Simulation summary

La₃RuTl (space group P6₃/m, hexagonal) by r2SCAN => V/N 30.4 A^3/atom
Tl₂P₂S₆ (space group Immm, orthorhombic) by r2SCAN => V/N 25.6 A^3/atom; vs experiment: volume 24.65 Å³/atom (diffraction)
TiCuAs₂ (space group P4/nmm, tetragonal) by r2SCAN => V/N 15.6 A^3/atom
ScTa₃Fe₈ (space group R3m, rhombohedral) by r2SCAN => V/N 13.6 A^3/atom
Hf₂Rh₂Cu₂InAl (space group P4̄m2, tetragonal) by r2SCAN => V/N 15.8 A^3/atom
CaMg₅Rh₆ (space group Immm, orthorhombic) by r2SCAN => V/N 15.5 A^3/atom
BaMg₂Pt (space group Cmcm, orthorhombic) by r2SCAN => V/N 26.8 A^3/atom
LaGdO₂ (space group R3̄m, rhombohedral) by r2SCAN => V/N 15.9 A^3/atom
InAlCr₂O₆ (space group R3, rhombohedral) by r2SCAN+U => V/N 10.1 A^3/atom
Sc₂Ni₃Cu₄ (space group Fmmm, orthorhombic) by r2SCAN => V/N 13.1 A^3/atom
Pb2(CO3)Cl2 (space group P4/mbm) by r2SCAN => V/N 18.6 A^3/atom; vs experiment: volume 18.48 Å³/atom (diffraction)
Fe₃B₄ (space group Immm, orthorhombic) by r2SCAN => V/N 7.7 A^3/atom
AuTl₅Sb₂ (space group R3̄m, rhombohedral) by r2SCAN+rVV10 => V/N 28.6 A^3/atom
Sc₂NiAl₄Si₂ (space group I4/mmm, tetragonal) by r2SCAN => V/N 16.4 A^3/atom
VWMo2 (space group P4/mmm) by r2SCAN => V/N 15.1 A^3/atom
TlAg2UCl8 (space group P-1) by r2SCAN+U => V/N 31.0 A^3/atom
La2Co2Te (space group P63/mmc) by r2SCAN => V/N 25.7 A^3/atom
YAgSe2 (space group Cm) by r2SCAN => V/N 24.5 A^3/atom
SrYCu10 (space group Pmmm) by r2SCAN => V/N 15.1 A^3/atom
ScCoRh₂B (space group P4/mmm, tetragonal) by r2SCAN => V/N 13.0 A^3/atom
K₃LiZn₂F₈ (space group P3̄m1, trigonal) by r2SCAN => V/N 14.9 A^3/atom
AmI₃ (americium(III) iodide) (space group R3̄, rhombohedral) by r2SCAN+rVV10 => V/N 43.8 A^3/atom
La₃ZnN (space group Pnma, orthorhombic) by r2SCAN+rVV10 => V/N 25.5 A^3/atom
Zr₂Pt₄AlSi₃ (space group P4̄m2, tetragonal) by r2SCAN => V/N 16.3 A^3/atom